* RbCdCl3 (space group P63/mmc), -1.5% biaxial strain in the (10-10) plane: DFT-HSE06 min. optical phonon freq. at Γ (imag. as negative) -26.03 cm-1
* orthorhombic columbium (space group Fddd), biaxially strained by +0.75% in the (010) plane: PET-OMAD-S (machine-learned potential) min. optical phonon freq. at Γ (imag. as negative) 34.40 cm-1
* orthorhombic CoTeI (space group Pmmn), external pressure of 3 GPa: DFT-r2SCAN density of states N(E) averaged over approximately EF ± 0.2 eV 0.384 states/eV per atom
* triclinic PtSn3S4Se2Te2 (space group P1): BEEF-vdW (remark: doubtful: it relaxed to a cell whose proportions differ from the given one's by over 8%) ΔHf -0.32 eV per atom
* β-stannous telluride, biaxially strained by +1% in the (111) plane: DFT-PBEsol unit cell dimension a 6.292 Å, density 6.570 g cm⁻³, mean nearest-neighbour (NN) spacing 3.146 Å, smallest first-neighbour distance of tin 3.146 Å, d_max from Sn to its first coordination shell 3.146 Å, strain along the (111) plane normal -1.019 % [lab value: unstrained SnTe (Fm-3m): density 6.45 g/cm³ (298 K); unstrained SnTe (β, cubic, Fm-3m): a = 6.29 Å]
* tetragonal AgCuCl2 (space group P-4m2): DFT-HSE06 calculated Eg 2.07 eV
* trigonal MgCa2O3 (space group P-3m1): HSE06+BSE binding energy Eb of the lowest-energy direct exciton 0.863 eV, lowest dipole-allowed exciton energy 5.445 eV, n_BSE(589 nm) 1.948
* L10 PtCo (space group P4/mmm): optB88-vdW average volume per atom 13.5 Å³/atom [lab value: volume 13.34 Å³/atom (diffraction)]
* tetragonal SnHgK2Se4 (space group I-42m), external pressure of 1 GPa: PET-OMAD-S (machine-learned potential) average volume per atom 26.6 Å³/atom [lab value: SnHgK2Se4 (I-42m) at ambient pressure: volume 28.27 Å³/atom (diffraction)]
* cubic AlSrF6 (space group Fm-3m), lattice fixed to that of CaAlF6: DFT (LDA) calculated Eg 0.00 eV
* orthorhombic Ni2RuCa2 (space group Immm): r²SCAN+rVV10 ΔHf 0.00 eV per atom
* tetragonal CuPdSc2 (space group P4/mmm), lattice fixed to that of Sc2PdAg: DFT-r2SCAN ρλ figure of merit for basal-plane transport 8.189 10⁻¹⁶ Ω m², c-axis resistivity scaling figure of merit (ρ0λ) 9.215 10⁻¹⁶ Ω m²
* Al2SSe2 (space group Cc): DD-r²SCANH calculated Eg^dir 4.437 eV
* orthorhombic AuMgRbS2 (space group Cmme): DFT-HSE06 ΔHf -1.12 eV per atom
* monoclinic SnZrS2Se2 (space group Cm): rVV10 K0 26 GPa
* orthorhombic Sn2MgS2Se (space group Immm): DFT-PBEsol ΔHf -0.72 eV per atom
* monoclinic AlZn3 (space group C2/m): optB88-vdW average volume per atom 15.3 Å³/atom
* rhombohedral SnCu2Sb (space group R-3m): DFT-r2SCAN (remark: doubtful: it relaxed to a cell whose proportions differ from the given one's by over 8%) average volume per atom 19.6 Å³/atom
* In3RhGa2 (space group Immm): MACE-MPA-0 (machine-learned potential) (remark: without LO-TO splitting) highest optical phonon frequency at Γ 175 cm-1
* rhombohedral PbSnNaKBr6 (space group R3): DFT-r2SCAN average ε∞ 4.009, static refractive index n(0) averaged over directions 2.002
* monoclinic Pb2Na2S3 (space group C2/m): HSE12 calculated Eg 2.12 eV
* ScIn2AlN4 (space group R3m): DFT-PBEsol (remark: without LO-TO splitting) highest optical phonon frequency at Γ 648 cm-1
* RbCdYBr5Cl (space group P1), +2% uniaxial strain along [001]: DFT-HSE06 calculated Eg 4.68 eV
* CsCdP (space group P63/mmc): DFT-r2SCAN ΔHf -0.45 eV per atom
* trigonal AlAsSiSe (space group P3m1), ε_[11-20] = -1%, uniaxial: PET-MAD-S 1.6+D3(BJ) (machine-learned potential) average volume per atom 23.4 Å³/atom
* Sn4SSe2Te (space group Cmmm): DFT-PBEsol min. optical phonon freq. at Γ (imag. as negative) 24.52 cm-1
* orthorhombic Pd4Ni2Mg3Sb3 (space group Imm2): MACE-MPA-0 (machine-learned potential) average volume per atom 16.6 Å³/atom
* Fr3OI (space group P63/mmc): DFT-r2SCAN (remark: doubtful) hole eff. mass (directional harmonic avg.) 2.436 m₀
* rhombohedral Nb4Ti (space group R-3m): DFT-HSE06 average volume per atom 17.7 Å³/atom
* triclinic CuSrLiClF5 (space group P1): DFT-r2SCAN magnetization M 0.22 μB per atom
* CuC2N2Se2 (space group P-1): HSE06+D3(BJ) magnetization M 0.14 μB per atom
* orthorhombic Ge3Se (space group Cmcm): HSEsol calculated Eg 0.00 eV